Calculated properties

Within DFT-PBEsol, MgAg2SiS2TeSe (Cc) is found to have a formation energy from the elements of -0.32 eV per atom.
As measured, MnCo2Al (alloy, Pm-3m) has a formation enthalpy of -110.4 kJ/mol (298 K, high-temperature direct synthesis calorimetry). Within optB88-vdW, MnCo2Al (Fm-3m) is found to have a formation energy from the elements of -0.37 eV per atom.
Pd6Cu2B (#225) was studied in DFT-r2SCAN, where its formation energy from the elements equals -0.15 eV per atom.
HfZrInAl (#99) was studied in DFT-HSE06, where its formation energy from the elements equals -0.40 eV per atom.